Within PET-OMat-S (machine-learned potential), Ir3Ce in #166 (+0.8% strain applied along the [11-20] axis) is found to have a volume per atom of 18 Å^3/atom. Experiment gives unstrained Ir3Ce (R-3m) a volume of 17.65 Å³/atom (diffraction). MnW2Ti in #129 (-1.2% biaxial strain parallel to (001)) was studied in SevenNet-l3i5 (machine-learned potential), where its E_strained − E_unstrained equals 2.872 meV atom⁻¹ and its mean in-plane stress σ∥ (positive = tensile) equals -2.512 GPa. ordered Si0.5Ge0.3Sn0.2 in #8 (+1.5% strain applied along the [001] axis) was studied in r²SCAN, where its E_strained − E_unstrained equals 2.347 meV atom⁻¹ and its tension-positive uniaxial stress equals 2.227 GPa. Y2SiCrO8 in #82 was studied in revPBE0, where its calculated bandgap equals 2.7 eV. Within r²SCAN, Ag4HfSc5 in #123 is found to have a volume per atom of 21 Å^3/atom. Within rVV10, C22H18B2 in #14 (under an applied pressure of 2 GPa) is found to have a volume per atom of 8 Å^3/atom. As measured, C22H18B2 (P21/c) at ambient pressure has a volume of 9.31 Å³/atom (108 K, diffraction). InGa6As3Sb4 in R3m was studied in r²SCAN, where its a-axis length equals 4.244 Å, its lattice parameter c equals 72.97 Å, its density equals 5.448 g/cc, its ⟨dNN⟩ equals 2.564 Å, its shortest Ga–neighbor distance in the first coordination shell equals 2.456 Å and its longest Ga–neighbour distance in the first coordination sphere equals 2.663 Å. Within HSE06, SrIn2O4 in Ama2 (+1.5% biaxial strain in the (001) plane, other dimensions held) is found to have a calculated bandgap of 2.8 eV. As measured, unstrained SrIn2O4 (tunnel structure, Pnma) has a band gap of 3.6 eV. Ga3Ba7O2 in #65 was studied in SevenNet-l3i5 (machine-learned potential) (remark: without LO-TO splitting), where its highest optical phonon frequency at Γ equals 170 1/cm. Within SevenNet-0 (machine-learned potential), Hg2SeS in P-4m2 is found to have a formation energy of -0.2 eV/atom. CdPb4S3Se2 in #160 was studied in PBEsol, where its formation energy equals -0.5 eV/atom. A 2D sheet of ReTiS4 was studied in r²SCAN (remark: doubtful), where its a-axis length equals 3.199 Å. MoW4Nb3 in #123 was studied in TPSS, where its density of states N(E) averaged over approximately EF ± 0.2 eV equals 0.483 states/eV per atom. CrKCs2F6 in #225 was studied in r2SCAN+rVV10, where its magnetization M equals 0.3 μ_B/atom. Within HSE06+D3, β-KrF2 in P42/mnm (at 3 GPa) is found to have a calculated bandgap of 4.9 eV. CuPt5 in #38 was studied in MEAM (force field), where its volume per atom equals 15 Å^3/atom. SnZr2 in #129 was studied in PBEsol, where its formation energy equals -0.5 eV/atom. Within SevenNet-0+D3(BJ) (machine-learned potential), C5H8N4O4 in #9 is found to have a volume per atom of 9 Å^3/atom. In experiments on it, the volume is 9.37 Å³/atom (100 K, diffraction). Within r²SCAN, YLaO3 in #146 is found to have a volume per atom of 16 Å^3/atom. Within PBEsol+SOC, CuUKSe3 in #63 is found to have a density of states N(E) averaged over approximately EF ± 0.4 eV of 0.888 states/eV per atom, a maximum local spin moment of 1.665 Bohr magnetons and a maximum magnitude of the site-projected orbital moment of 2.301 Bohr magnetons. Pb4BaSe5 in #71 was studied in LDA (remark: doubtful: it includes the strain energy of another functional's geometry), where its formation energy equals -0.8 eV/atom. Within r²SCAN, Pt5Au in Cmmm is found to have a density of states N(E) averaged over approximately EF ± 0.2 eV of 1.277 states/eV per atom. GaRuMn2N in #123 was studied in PBEsol, where its formation energy equals -0.3 eV/atom. Within PBEsol+SOC, NiHfGe2 in #31 (+3% biaxial strain parallel to (100)) is found to have a density of states N(E) averaged over approximately EF ± 0.2 eV of 0.449 states/eV per atom. CoBaC2O6 in #166 was studied in MACE-MPA-0 (machine-learned potential), where its volume per atom equals 13 Å^3/atom. MgGeAs2 in I-42d (at 2 GPa) was studied in AK13, where its calculated smallest valence-to-conduction band gap at the same k-point equals 1.917 eV. Within mBEEF, KRb2I3Br6 in #12 is found to have an electron band mass of 1.05 m₀. TaBaAs2 in #194 was studied in SevenNet-l3i5 (machine-learned potential), where its second-order elastic constant C44 equals 44.27 GPa, its Voigt-Reuss-Hill Poisson ratio ν_VRH equals 0.326, its speed of sound (longitudinal, polycrystalline) equals 3.636 km s⁻¹, its vt (polycrystal) equals 1.848 km s⁻¹ and its Debye temperature from elastic constants equals 209.5 K. Within rev-vdW-DF2, ordered Ta0.25Nb0.75N in #12 (remark: doubtful: it includes the strain energy of another functional's geometry) is found to have a relative energy E_rel (reference: Pmm2 ordering) of -0.557 meV atom⁻¹. Pt5GeP in P4/mmm was studied in MACE-MPA-0 (machine-learned potential), where its softest optical mode frequency at q = 0 (negative if unstable) equals 45.97 1/cm. Within r²SCAN, V2Ti2C3 in #160 is found to have a volume per atom of 11 Å^3/atom. Within r2SCAN+D3(BJ)-ATM, C14H12Br4 in #2 (under an applied pressure of 1 GPa) is found to have a hole eff. mass (directional harmonic avg.) of 1.466 m₀.